Simulation summary

| formula | symmetry | experiment | method | energy gap from the r2SCAN meta-GGA with spin-orbit interaction [eV] |
|---|---|---|---|---|
| rhombohedral ZnGaSbTe | #160 | - | r2SCAN with spin-orbit coupling | 0.71 |
| monoclinic PdRhSe2I2 | #12 | - | r2SCAN with spin-orbit coupling | 0.15 |
| half-Heusler LiMgBi | #216 | band gap 0.4 eV (antifluorite type) | r2SCAN with spin-orbit coupling | 0.61 |
| cubic lead(II) carbonate (PbCO3) | #198 | PbCO3 (Pnma): band gap 4.4 eV | r2SCAN with spin-orbit coupling | 4.17 |
| tetragonal PaCI | #129 | - | r2SCAN with spin-orbit coupling | 1.12 |
| monoclinic silver monoiodide (AgI) | #8 | AgI (phase not stated): band gap 2.9 eV (approximate) | r2SCAN with spin-orbit coupling | 0.72 |
| orthorhombic AgAuHgP2 | #63 | - | r2SCAN with spin-orbit coupling | 0.13 |
| rhombohedral BaHf(BO3)2 | #167 | - | r2SCAN with spin-orbit coupling | 5.39 |
| Cs2PbSn | C2/c | - | r2SCAN with spin-orbit coupling | 1.15 |
| defect chalcopyrite cadmium indium telluride | #82 | band gap 1.15 eV (indirect) | r2SCAN with spin-orbit coupling | 1.10 |
| orthorhombic HgAuSCl | #57 | - | r2SCAN with spin-orbit coupling | 2.32 |
| Ra2PdUO6 | I4/m | - | r2SCAN with spin-orbit coupling | 1.02 |
| orthorhombic Na6Pt3H10 | #69 | - | r2SCAN with spin-orbit coupling | 0.65 |
| orthorhombic LiAu2Cl3 | #20 | - | r2SCAN with spin-orbit coupling | 2.40 |
| Tl4HgTe3 | Ibam | - | r2SCAN with spin-orbit coupling | 0.23 |
| tetragonal MgBeSe2 | #122 | - | r2SCAN with spin-orbit coupling | 3.15 |
| monoclinic Ac2BiO3Br3 | #12 | - | r2SCAN with spin-orbit coupling | 3.76 |
| cubic thallium(I) orthovanadate (Tl3VO4) | #217 | - | r2SCAN with spin-orbit coupling | 2.23 |
| orthorhombic YBiS3 | #62 | - | r2SCAN with spin-orbit coupling | 1.44 |
| Cs2ZrF6 | P63mc | - | r2SCAN with spin-orbit coupling | 7.74 |
| monoclinic Pb2WO5 | #12 | optical gap 3.9 eV (at an unstated temperature, by ultraviolet and visible reflectance, on a powder) | r2SCAN with spin-orbit coupling | 3.24 |
| LaPTe | P21/m | - | r2SCAN with spin-orbit coupling | 0.44 |
| rhombohedral PbMg2I6 | #148 | - | r2SCAN with spin-orbit coupling | 2.83 |
| rock-salt PbSe | Fm-3m | band gap 0.28 eV (cubic, direct) | r2SCAN with spin-orbit coupling | 0.05 |